DFT results

InSeO3F [P-1, no. 2]
functional: SevenNet-l3i5 (machine-learned potential)
remark: without LO-TO splitting
highest optical phonon frequency at Γ: 805 cm⁻¹

Ca2Pt3PdAl4 [P-4m2], Ag substituting for Pt (4-fold site), 1 in 12
functional: r2SCAN-L
electronic density of states near the Fermi level (within about 0.4 eV): 0.493 states/eV per atom

HfZrTi3N5 [R3m, no. 160]
functional: HSE03
electronic density of states near the Fermi level (within about 0.4 eV): 0.326 states/eV per atom

Bi2GeO5 [Cmc21]
functional: DFT (PBEsol)
average volume per atom: 14.4 Å³/atom
experiment: volume 14.46 Å³/atom (diffraction)

Cu4P3Se4 [P-1], Si substituting for P (site 2 of 3), 1 in 12
functional: HSE06 hybrid DFT
calculated maximum gap around the Fermi energy: 1.600 eV
calculated E_LUMO − E_HOMO: 0.000 eV

Y2Au2Bi [P4/mbm, no. 127]
functional: DFT (PBEsol)
E_f: -0.85 eV per atom

IrPtCo6Ni2 [Pm]
functional: DFT-LDA
remark: doubtful: it includes the strain energy of another functional's geometry
E_f: 0.12 eV per atom

ZnWO4 [P21/c], (001) surface, 10.3 Å film
functional: DFT-LDA
conduction band minimum below the vacuum level: 5.37 eV

CaMnF6 [C2/m], (100) surface, 11.7 Å film
functional: PET-OMat-S (machine-learned potential)
surface formation energy: 0.28 J/m²

Ba8N4BrClI2 [P2/m, no. 10]
functional: HSE06 hybrid DFT
ρ_calc: 5.261 g/cc
average distance from each atom to its closest neighbor: 2.970 Å
unit cell dimension a: 7.196 Å
b-axis lattice constant: 4.156 Å
unit cell dimension c: 16.26 Å
cell angle beta (conventional cell): 98.45 degrees

TiCu2, (10-10) film, about 7 Å thick, with silver in place of the outermost copper
functional: HSE06 hybrid DFT
vacuum work function: 4.57 eV

SrB4O7 [Pmn21, no. 31], N-on-O substitution (N_O) (site 3 of 4), 1/28 substitution
functional: SevenNet-0 (machine-learned potential)
ΔE_sub: 4.88 eV

Ta5NbW6 [Immm, no. 71], neutral W monovacancy (V_W) (next to 1 Nb and 7 Ta), periodic cell with 24 atoms
functional: HSE06 hybrid DFT
electronic density of states near the Fermi level (within about 0.4 eV): 0.746 states/eV per atom

cotunnite-type CaF2, Gd-on-Ca substitution (Gd_Ca), 1/8 substitution
functional: DFT (PBEsol)
ΔE_sub: 1.98 eV

Zn6SeTe5 [Pm, no. 6], neutral Zn monovacancy (V_Zn) (site 2 of 6), 24-atom supercell, referenced to the pure elements
functional: PET-OMAD-S (machine-learned potential)
formation energy: 2.26 eV

LiSr2RuO6 [P21/c, no. 14], K-on-Sr substitution (K_Sr), 1/8 substitution
functional: PBEsol+DMFT
highest long-lived on-site d-electron moment in the paramagnetic (PM) phase: 0.350 Bohr magnetons
maximum instantaneous local moment of a d shell: 1.726 Bohr magnetons